compound	space group	functional	heat of formation [eV/atom]	expt.
YInO₃	R3̄	DFT-HSE06	-2.6	-
BaN₂	C2/c	r²SCAN+rVV10	-0.7	formation enthalpy -41 kcal/mol (298 K)
RbSbS₂	C2/c	r²SCAN+rVV10	-0.9	-
KSbS2	C2/c	DFT-PBE	-0.8	-
Be₇NbO₉F	P2	DFT-r2SCAN	-3.0	-
Na2TaNbO6	R3	DFT-r2SCAN	-2.8	-
Sr₂Mg₂Zn	Immm	DFT-r2SCAN	-0.1	-
Hf₃Cl₁₀	Cm	r²SCAN+rVV10	-2.0	-
Ta₂MoH₂	I4/mmm	DFT-r2SCAN	-0.2	-
BaThBr₆	Pmma	r²SCAN+rVV10	-2.1	-
Rb3(CO3)F	R-3c	DFT-r2SCAN	-2.1	-
LuY₃Te₄	Pm3̄m	DFT-r2SCAN	-1.4	-
BaCeNi2P2	P-3m1	DFT-r2SCAN	-1.1	-
Co3Cu2Be2Al2	I4mm	DFT-r2SCAN	-0.3	-
LaBiS₃	P2₁/m	DFT-r2SCAN	-1.5	-
Li2SmCuAs2	P3m1	DFT-r2SCAN	-1.0	-
PdSbTe	P2₁3	r²SCAN+rVV10	-0.4	-
ZnPt(CN)₄	I4/mmm	DFT-r2SCAN	0.2	-
CaPt₂As₂	P4/nmm	DFT-r2SCAN	-0.8	-
BaTe₂O₅	P2₁/c	DFT-r2SCAN	-1.7	-
KBiOF₂	P4/nmm	DFT-r2SCAN	-2.3	-
ordered In₀.₅Ga₀.₅Br	Pmma	optB86b-vdW	-0.6	-
BaAlSi	P2₁3	DFT-r2SCAN	-0.4	-
BaNiPbSn3	Cmcm	DFT-PBE	-0.4	-
MgMn₂As₂	P3̄m1	DFT-r2SCAN	-0.6	-
PON	P2₁2₁2₁	DFT-HSE06	-1.2	PON (alloy, I-42d): formation enthalpy -371.7 kJ/mol, or -1.284 eV/atom (298 K, high-temperature solution calorimetry in sodium molybdate melt)
LiAsTe₂	C2/c	r²SCAN+rVV10	-0.4	-
Hf₃Tc₃ZnGe₂	P6̄2m	DFT-r2SCAN	-0.5	-
Li₂P₂S₆	C2/m	DFT-r2SCAN	-0.7	-
SbTe	Fm3̄m	DFT-r2SCAN	0.0	-
LaBiMn₂O₆	R3	PBE0	-2.1	-
CaAg5P	P4/nmm	DFT-r2SCAN	-0.3	-